Calculated properties

When C30H12O4 (P-1) is measured, the optical gap is 2.2 eV (film, UV-vis absorption onset). According to r2SCAN+rVV10, C30H12O4 (P-1) (P = 6 GPa) has a theoretical direct gap Eg,dir of 1.305 eV.

At the HISS level, Cd5Hg3Se6Te2 (R3m) (-0.75% uniaxial strain along [1-100]) shows a theoretical direct gap Eg,dir of 0.504 eV, a strain energy of 0.294 meV per atom and a σ_uniaxial (tensile > 0) of -0.396 GPa.

According to HSE06 hybrid DFT, Cu2ZrS3 (Cc) has a theoretical direct gap Eg,dir of 1.865 eV.

At the DFT (PBEsol) level, Mg2Ge2PSb3 (C2) shows a theoretical direct gap Eg,dir of 0.505 eV.